Simulation summary

| Formula | Symmetry | System | Functional | Remark | Calculated bandgap [eV] | experiment |
|---|---|---|---|---|---|---|
| SrNbNO2 | Ima2, No. 46 | - | WC | - | 1.42 | SrNbNO2 (perovskite, I4/mcm): band gap 1.8 eV (powder, UV-vis diffuse reflectance spectroscopy) |
| C9H8ClNO3 | P-1 | at 6 GPa | r2SCAN+D3(BJ) | doubtful: the cell isn't fully relaxed | 2.75 | - |
| Sc6C | P-31m, No. 162 | - | SOGGA | - | 0.00 | - |
| Nb3VSe8 | P-6m2, No. 187 | - | PBEsol+DMFT | - | 0.00 | - |
| chalcopyrite MgSiN2 | I-42d | -1.2% biaxial strain in the (001) plane | HSE06@PBE | - | 4.75 | unstrained MgSiN2 (wurtzite-type superstructure, orthorhombic, Pna21): band gap 5.6 eV (powder, X-ray absorption and emission spectroscopy) |
| KNa2Ag3O6 | C2/m, No. 12 | - | PBEsol | - | 0.36 | - |
| Ta2Ru4CoNi | P4/mmm, No. 123 | - | HSEsol | - | 0.00 | - |
| Zn7Cu | Fmmm, No. 69 | - | HSE06 | - | 0.00 | - |
| GdY3Cu2O8 | Amm2, No. 38 | uniaxial strain ε = -1% along [010] | r²SCAN | - | 0.28 | - |
| CoPd2PtTe6 | R-3 | at 2 GPa | HSE06 | - | 0.00 | - |
| Sr2SnS3 | C2/c, No. 15 | - | evGW0@PBEsol | - | 2.77 | - |
| AuIn | Pnma, No. 62 | - | r2SCAN+SOC | - | 0.00 | AuIn (phase not stated): band gap 0 eV (a metal, no gap) |